Computed values

Formula  Symmetry  System  Theory  Result  observed
hexagonal Ba2H3NO6  P-62m  +2% strain applied along the [0001] axis  GGA-PBEsol  a-axis length 6.859 Å; c lattice constant 3.833 Å; density ρ 4.122 g/cm^3; average nearest-neighbor distance 1.373 Å; shortest Ba nearest-neighbour distance 2.777 Å; d_max from Ba to its first coordination shell 3.055 Å  unstrained Ba2H3NO6 (P-62m): a = 6.907, c = 3.803 Å (150 K, diffraction)
monoclinic Nb3TiSe8  C2/m  -  LDA  N(E) within ~0.4 eV of EF 0.644 states/eV per atom  -